B2 LuIr [Pm-3m] by r²SCAN => lattice parameter a 3.342 angstrom, density ρ 16.33 g cm⁻³, average nearest-neighbor distance 2.895 angstrom; vs measured: a = 3.33 Å (diffraction)